CClF5 [R3m]; r2SCAN meta-GGA; Vzz(Cl) 74.83 10²¹ V/m²; chlorine quadrupole asymmetry parameter 0.00; ν_NQR(³⁵Cl) 73.91 MHz; ³⁵Cl nuclear quadrupole coupling constant 147.82 MHz
PdSi3Sr [P4/nmm]; r2SCAN meta-GGA; atomic volume 18.6 A^3/atom
MoPtW2 [P21/m]; r2SCAN meta-GGA; density ρ 17.54 g/cc; formation energy with respect to competing phases 50 meV per atom; cohesive energy 6.94 eV/atom; total DOS at the Fermi energy 0.53 per eV per atom
Ba2Bi2Sb [Immm]; r2SCAN+rVV10; density ρ 7.18 g/cc; formation energy with respect to competing phases 39 meV per atom; cohesive energy 3.42 eV/atom; total DOS at the Fermi energy 0.44 per eV per atom
HfO4Th [P21/c]; r2SCAN meta-GGA; atomic volume 13.7 A^3/atom
AsI6Sb [R3]; HSE06 hybrid DFT; calculated bandgap energy 2.56 eV
NaAg3Te4 [Pnma]; r2SCAN+rVV10; formation energy -0.24 eV/atom
KPbPd [P21/m]; phonons alone in PBEsol, at 300 K; electron mean free path λ (300 K) 6.5 nm
SSe2Zr2 [C2/m]; r2SCAN meta-GGA; spectral bandwidth of optical hyperbolicity 0.00 eV; chroma C* 9; CIE 1976 lightness (L*) 55; CIE a* 9; CIELAB b* 0.00; lowest plasma energy ħω_p over all polarisations 2.97 eV
Zr3NbGa2 [P-3m1]; PBEsol with the coupling to phonons; Sommerfeld constant γ 20.63 mJ/(mol K²)
AuGeY [P63mc]; r2SCAN meta-GGA; atomic volume 20.9 A^3/atom [experimental value: volume 20.52 Å³/atom (diffraction)]
CaCuLiZn3 [P-6m2]; r2SCAN, from the Fermi surface; mean plasma energy ħω_p 5.65 eV